DFT results

Calculations on zinc-blende ZnS (space group F4̄3m, #216) with PBE yield a Poisson's ratio (Voigt–Reuss–Hill average) of 0.293, an aggregate compressional wave velocity VP of 5.295 km/s, a vt (polycrystal) of 2.867 km/s and a Debye temperature from elastic constants of 349.7 K. Measurements on it find a Poisson's ratio of 0.29 (sphalerite, CVD material), a longitudinal speed of sound of 5.31 km/s (sphalerite, mean value for mineral), a transverse speed of sound of 2.56 km/s (sphalerite) and a Debye temperature of 339 K (calorimetric, low-temperature heat capacity).